DFT results

Y2MgH8 (I4/mmm)
functional: hybrid DFT (HSE06)
theoretical band gap: 1.09 eV

Cs2Be2O3 (P6/mmm)
functional: DFT (r2SCAN)
theoretical band gap: 1.84 eV

Sr2ZnAs2 (Pmmn)
functional: hybrid DFT (HSE06)
theoretical band gap: 0.79 eV

NaLi2AuO2 (Pnnm)
functional: r2SCANh
theoretical band gap: 3.59 eV

β-gallium(II) sulfide (P6_3/mmc)
functional: hybrid DFT (HSE06)
theoretical band gap: 2.56 eV
measured: band gap 2.59 eV (hexagonal, indirect)

RbTl4F5 (I4/mmm)
functional: HSEsol
theoretical band gap: 3.57 eV

Tl3TaS4 (I-43m), start: r²SCAN
functional: GW (G0W0@r2SCAN)
theoretical band gap: 3.62 eV
measured: band gap 2.7 eV (optical absorption edge)

Cs3BaF5 (I4/mcm)
functional: DFT (r2SCAN)
theoretical band gap: 5.40 eV

CdInCl3 (Pnma)
functional: r2SCAN+rVV10
theoretical band gap: 2.45 eV

Tl2Ag3InTe4 (Pmc2_1)
functional: hybrid DFT (HSE06)
theoretical band gap: 0.58 eV

Cu2HgI4 (I-4)
functional: hybrid DFT (HSE06)
theoretical band gap: 1.71 eV
measured: Cu2HgI4 (I-42m): band gap 1.96 eV (film, optical measurement)

Ba12Cr10O25(BO3)2 (R3)
functional: r2SCAN+U
theoretical band gap: 1.40 eV

Cu2OF2 (Fddd)
functional: DFT (r2SCAN)
theoretical band gap: 1.44 eV

NaSr2AuO4 (P4/mmm)
functional: DFT (r2SCAN)
theoretical band gap: 1.89 eV

PbNbS3 (P2)
functional: DFT (r2SCAN)
theoretical band gap: 0.00 eV
measured: PbNbS3 (tetragonal): band gap 0 eV (a metal, no gap)

PbF2 (lead fluoride) (P-62c)
functional: G0W0 with spin-orbit coupling
theoretical band gap: 5.96 eV
measured: PbF2 (CaF2 type, Fm-3m): band gap 5.0 eV (approximate)